DFT results

Calculations on vacancy-ordered double perovskite Cs₂PtCl₆ (-0.8% uniaxial deformation along [110]) with PBEsol (remark: doubtful) yield an electron band mass of 0.82 m_0.

Calculations on Mn₂Al₃Ga₃ intermetallic (C222) with PBEsol+DMFT yield a largest screened d-shell local moment in the paramagnetic phase of 1.796 μB and a maximum short-time (τ = 0) d-shell moment of 2.481 μB.

With SevenNet-l3i5 (machine-learned potential), we obtain for Ce₂O₂Cl₅ (Cmmm) (-2.25% isotropic strain within the (010) plane) a cell volume per atom of 28.8 Å³ per atom.

Calculations on Y₄Co₂InGa₃ intermetallic (Cm) (-1.5% uniaxial deformation along [010]) with LDA yield a N(E) within ~0.2 eV of EF of 0.837 states/eV per atom.

With r2SCAN, we obtain for magnesium titanium oxide (Mg₆TiO₈) (Fm3̄m) (-1% uniaxial deformation along [001]) (remark: doubtful) an electron band mass of 3.11 m_0.

Calculations on NpNi₂ intermetallic (R3̄m) (+0.5% uniaxial deformation along [0001]) with r2SCAN yield a net magnetization of 0.00 Bohr magnetons per atom. Experiment gives unstrained NpNi2 (Laves phase, Fd-3m) a saturation moment per atom of 0.367 μB (polycrystal, 5 K, extrapolated to saturation).

With LDA (VWN), we obtain for Bi₂O₂Se (I4/mmm) an electron band mass of 0.16 m_0. As measured, it has an electron mass of 0.17 m_e (tetragonal anti-ThCr2Si2 type, single crystal, in the basal plane, Shubnikov-de Haas).

With r2SCAN, we obtain for zirconium tantalum silicide (Zr₅TaSi₄) (P4/m) a cell volume per atom of 18.2 Å³ per atom.